r2SCAN+rVV10 run on trigonal PbSr₂S₃ (space group P-3m1) finished: volume = 27.0 Å³/atom
r2SCAN+U run on rhombohedral CrNaF₆ (space group R-3) finished: F₂ release energy = 1.32 eV per molecule, first-step weight loss due to F₂ release = 10.1 %
r2SCAN+rVV10 run on orthorhombic Al₂Cs₂SiAs₄ (space group Ibam) finished: rigidity modulus = 22.4 GPa, Young's modulus = 55 GPa
r2SCAN+U run on tetragonal Cr₂Lu₂O₇ (space group P4₁2₁2) (remark: the magnetic order is undecided) finished: largest local moment = 1.55 μ_B, Js = 0.33 T
r2SCAN+U run on rhombohedral V₂Hf₂ScF₁₅ (space group R3c) finished: heat of formation = -3.79 eV atom⁻¹
PBE+U run on orthorhombic FeBa₄O₅ (space group Cmcm) finished: magnetic moment = 0.00 Bohr magnetons per atom
r²SCAN run on tetragonal BeZrSi (space group I4₁md) finished: heat of formation = -0.78 eV atom⁻¹
r²SCAN run on orthorhombic NbTiEuO₆ (space group P2₁2₁2₁) finished: mass density = 5.95 g/cm3, energy relative to the most stable decomposition products = 14 meV atom⁻¹, E_coh = 6.57 eV atom⁻¹
r2SCAN+U run on monoclinic VSr₂O₄ (space group P2₁/c) (remark: the magnetic order is undecided) finished: largest local moment = 0.69 μ_B, Js = 0.00 T, energetic preference for ferromagnetism over the lowest-lying alternative ordering = 0.0 meV per magnetic atom
r²SCAN run on cubic CoCu₂O₄ (space group Fd-3m) finished: volume = 9.9 Å³/atom
HSEsol run on orthorhombic AcCs₂Br₅ (space group Pnma) finished: magnetic moment = 0.00 Bohr magnetons per atom
r²SCAN run on rhombohedral Al₃Fe₃YLu₂ (space group R-3m) finished: volume = 17.8 Å³/atom
r2SCAN+U+rVV10 run on monoclinic CoCl₂·2H₂O (space group C2/m) finished: volume = 11.8 Å³/atom; vs observed: volume = 12.02 Å³/atom (5 K, diffraction)
DFT-LDA run on triclinic ordered Au₃Se₀.₅S₁.₅ (space group P1), compare: mixture finished: theoretical Eg (LDA) = 0.73 eV
r2SCAN+rVV10 run on orthorhombic PbO₂H₂ (space group Pna2₁) finished: volume = 12.2 Å³/atom
r2SCAN+U run on Cd3Mn2O5 (space group R-3m) finished: magnetic moment = 0.00 Bohr magnetons per atom
r²SCAN run on tetragonal V₂OCl₂ (space group I4/mmm) finished: magnetic moment = 0.00 Bohr magnetons per atom
HSE run on orthorhombic ordered MgHf₀.₅Zr₀.₅N₂ (space group Imma) finished: theoretical band gap = 1.77 eV
GGA-PBE run on cubic GeF₂ (space group Fm-3m) finished: heat of formation = -1.90 eV atom⁻¹; vs observed: GeF2 (P212121): formation enthalpy = -157.35 kcal/mol (298 K)
r²SCAN run on orthorhombic Fe₅O₈H₂ (space group Imm2) finished: largest local moment = 3.83 μ_B, Js = 1.10 T, spin polarization ratio at the Fermi energy (absolute value) = 100 %, energetic preference for ferromagnetism over the lowest-lying alternative ordering = -169 meV per magnetic atom
r2SCAN+rVV10 run on monoclinic Hf₂BiLiS₆ (space group C2/m) finished: magnetic moment = 0.00 Bohr magnetons per atom
r2SCAN+U run on tetragonal FeCoSr₂O₆ (space group I4/mmm) finished: volume = 11.4 Å³/atom
r²SCAN run on orthorhombic NbLu₂NaO₆ (space group Pnnm) finished: theoretical band gap = 3.71 eV
r2SCAN+U run on monoclinic FeLiSi₂O₆ (space group Cc) finished: volume = 25.9 Å³/atom; vs observed: FeLiSi2O6 (C2/c): volume = 10.40 Å³/atom (diffraction)